Computed values

DFT-r2SCAN predicts that Zr₂PdMn₃Al₂ intermetallic in P3m1, no. 156 (-0.8% biaxial strain in the (10-10) plane) has a net moment of 1.3 μB/atom.
MS-PBEl gives RuF₂I₂ in Cmmm, no. 65 (remark: not the ground state) a net moment of 0.2 μB/atom.
DFT-HSE06 predicts that ScMnPb in P4/nmm (on the lattice of ScMnGe) has a net moment of 1.3 μB/atom.
DFT (LDA) predicts that MgTaCo₂ intermetallic in Fm3̄m, no. 225 (on the lattice of MgZrCo2) has a net moment of 0.2 μB/atom.
DFT (LDA) predicts that RbMnCl₃ (rubidium manganese chloride) in P4/mbm, no. 127 (spins 120° spiral) has a net moment of 0.0 μB/atom.
rev-vdW-DF2 predicts that Sn2CrTe6 in C2/m has a net moment of 0.3 μB/atom.
HISS gives Fe₂WCSn in P4/mmm, no. 123 (+2% biaxial strain in the (001) plane, other dimensions held) a net moment of 0.8 μB/atom.
DFT-PBEsol gives Mn₄N (manganese nitride) in Pm3̄m, no. 221 (+3% biaxial strain in the (110) plane) (remark: doubtful: the run may have ended in a false, metastable or unconverged electronic or spin state) a net moment of 0.3 μB/atom. Measurements on unstrained Mn4N (Pm-3m) find a saturation moment per atom of 0.22 μB.
DFT (LDA) predicts that Heusler MnCo₂Si in Fm3̄m, no. 225 (-1% biaxial strain in the (111) plane) (remark: doubtful: the smearing may have much effect on the result) has a net moment of 1.2 μB/atom. As measured, unstrained MnCo2Si (L2_1 Heusler, Fm-3m) has a saturation moment per atom of 1.242 μB (5 K, SQUID magnetometry).
DFT (LDA) gives Fe3Al in Fm-3m (+1% biaxial strain in the (111) plane) a net moment of 1.3 μB/atom. Experiment gives unstrained Fe3Al (Fm-3m) a saturation moment per atom of 1.3 μB.
DFT-PBEsol predicts that Mo₃Co₂Ni intermetallic in P6̄m2, no. 187 (on the lattice of Mo3Ru2Ni) has a net moment of 0.2 μB/atom.
DFT-PBEsol predicts that MnHgBr₂ (manganese mercury bromide) in C2/m, no. 12 (on the lattice of MnHgCl2) has a net moment of 0.0 μB/atom.
LAK predicts that Ca₄Co₃Ir₃Pb₂ intermetallic in R3̄m, no. 166 has a net moment of 0.4 μB/atom.
N12-SX predicts that Cs₂FeBrF₆ in I4/mmm, no. 139 (spins alternating (110) planes) has a net moment of 0.0 μB/atom.
DFT-PBEsol gives Co₅Al intermetallic in P6̄2m, no. 189 a net moment of 1.1 μB/atom.
DFT (LDA) gives MnRu₃Al₂ intermetallic in P4/mmm, no. 123 (remark: not the ground state) a net moment of 0.3 μB/atom.